Within PBEsol, triclinic Li3Te4TaO12 in P1, #1 ((001) biaxial strain, ε = -2.25%) is found to have an average electron effective mass of 1.28 mₑ.
In the lab, Sn (Fd-3m) shows a volume of 34.19 Å³/atom (diffraction). gray tin (Sn) was studied in WC, where its volume per atom equals 34.7 Å^3/atom.
Within PET-OMat-S (machine-learned potential), MgBi2TiO6 in R3 (-1.6% biaxial strain in the (0001) plane) is found to have a volume per atom of 12.7 Å^3/atom.
In experiments on unstrained CsPbBr3 (Pnma), the hole mass is 0.26 m_e (angle-resolved photoelectron spectroscopy). cubic CsPbBr3 ((001) biaxial strain, ε = +0.75%) was studied in LAK, where its direction-averaged hole mass m_h (harmonic mean) equals 0.224 mₑ, its strain energy equals 0.729 meV/atom and its average in-plane stress (σ_xx + σ_yy)/2 (tensile > 0) equals 0.400 GPa.
GeSi3 in P3m1 (-1% biaxial strain in the (10-10) plane) was studied in LDA, where its strain energy equals 2.729 meV/atom and its average in-plane stress (σ_xx + σ_yy)/2 (tensile > 0) equals -2.216 GPa.
In experiments on ZnSnAs2 (I-42d), the density is 5.53 g/cm³ (298 K, pycnometry). Within PBE, ZnSnAs2 in P-4m2 is found to have a mass per unit volume of 5.284 g cm⁻³, a nearest-neighbor distance averaged over all atoms of 2.533 Å, a lattice parameter along the a axis of 4.219 Å, a unit-cell parameter c of 5.895 Å and an As-site bond length averaged over the 4 nearest neighbours of 2.577 Å.
Measurements on NiAl (Pm-3m) find a formation enthalpy of -117.6 kJ/mol, or -0.60927 eV/atom (298 K). Within revPBE, rhombohedral NiAl in R-3m, #166 is found to have a heat of formation of -0.41 eV per atom.
orthorhombic Al3P2As in Imm2, #44 was studied in PBEsol, where its isotropic aggregate V_P equals 7.026 km/s, its transverse elastic wave velocity in the polycrystal equals 3.923 km/s and its θ_D from the mean sound velocity equals 469.4 K.
As measured, ZnIn2Te4 (I-4) has a band gap of 1.4 eV (indirect, photoconductivity). defect chalcopyrite ZnIn2Te4 was studied in PBEsol, where its calculated band gap equals 0.84 eV.
Within r²SCAN, cubic K2PdCl6 in Fm-3m, #225 is found to have an average electron effective mass of 0.74 mₑ.
cubic BiSi3 in Im-3m, #229 ((001) biaxial strain, ε = -1%) was studied in r²SCAN (remark: doubtful), where its mean magnitude of the group velocity on the Fermi surface equals 9.355 10⁵ m/s.
MoWO6 in P4/mmm (+1.5% biaxial strain in the (001) plane) was studied in PBE, where its out-of-plane strain ε_⊥ for the (001) orientation equals -0.222 %.
Within PBE+U, monoclinic Ag2V9O19 in C2/m, #12 is found to have a maximum atom-resolved spin moment of 1.240 μ_B.
tetragonal LaPd2Ge2 in I4/mmm, #139 (at 2 GPa) was studied in PBE, where its D(E) averaged from about 0.2 eV below to about 0.2 eV above E_F equals 0.559 states/eV per atom.
orthorhombic PbZrS3 in Pnma, #62 ((010) biaxial strain, ε = -3.6%) was studied in PET-OMAD-S (machine-learned potential), where its strain energy equals 13.96 meV/atom and its average in-plane stress (σ_xx + σ_yy)/2 (tensile > 0) equals -2.948 GPa.
Within r²SCAN, orthorhombic PtSn4 in Ccce, #68 (uniaxially strained by +3% along [001]) (remark: doubtful: the k-mesh, or the interpolation on it, may be too coarse) is found to have a strain energy of 7.563 meV/atom and a uniaxial stress σ (positive in tension) of 3.385 GPa.
orthorhombic ordered Sn0.5Si0.5O2 in Pnc2, #30 was studied in AM05, where its average electron effective mass equals 0.26 mₑ.
Within PET-OMat-S (machine-learned potential), tetragonal Mn6IrNiN2 in P4/mmm, #123 is found to have a heat of formation of -0.25 eV per atom.
tetragonal Cs2HgGeBr6 in P4/mmm, #123 was studied in MS2, where its D(E) averaged from about 0.4 eV below to about 0.4 eV above E_F equals 0.062 states/eV per atom.
tetragonal CaCo2As2 in I4/mmm, #139 was studied in LDA (remark: doubtful: it includes the strain energy of another functional's geometry), where its heat of formation equals -0.67 eV per atom.
Within PBE+D4, GaAl2PAs2 in Imm2 is found to have a direction-averaged hole mass m_h (harmonic mean) of 0.216 mₑ.
Within r²SCAN+rVV10, InGaSe2 in P63mc is found to have a lowest q = 0 optical phonon frequency ν_opt (minus sign if imaginary) of 17.96 cm⁻¹.
orthorhombic Zr3SiO8 in Pmm2, #25 was studied in PBEsol, where its calculated min. direct gap equals 2.676 eV.
Within SevenNet-l3i5 (machine-learned potential), tetragonal HfMoN2F2 in P-4m2, #115 is found to have a volume per atom of 12.2 Å^3/atom.
Within PBE+U, orthorhombic La4CuFeO8 in Cmmm, #65 is found to have a magnetic moment per atom of 0.34 Bohr magnetons per atom.
When HfO2 (phase not stated) is measured, the smallest direct gap is 5.9 eV. Within PBEsol, orthorhombic HfO2 in Pbca, #61 is found to have a calculated min. direct gap of 4.295 eV.
orthorhombic ordered Sn0.5Ge0.5O2 in Cmmm, #65 (under +3.6% shear between [001] and [010]) was studied in MACE-MPA-0 (machine-learned potential), where its strain energy equals 3.647 meV/atom and its τ_shear equals 2.911 GPa.
Within optB88-vdW, a two-dimensional structure of Sb2S3 (+0.75% in-plane biaxial strain) is found to have a conduction band minimum below the vacuum level of 4.49 eV.
Within optB88-vdW, orthorhombic TaMo2Si6 in C222, #21 (remark: doubtful: it includes the strain energy of another functional's geometry) is found to have a heat of formation of -0.30 eV per atom.
monoclinic MnMoGa2 in P21/m, #11 was studied in WC, where its magnetic moment per atom equals 0.60 Bohr magnetons per atom.
Within SevenNet-l3i5 (machine-learned potential), tetragonal Cu2ScN2I in I-4m2, #119 is found to have an elastic tensor component C44 of 19.57 GPa.
hexagonal TaMnB4 in P63mc, #186 (nonmagnetic calculation) was studied in PBEsol, where its volume per atom equals 8.6 Å^3/atom.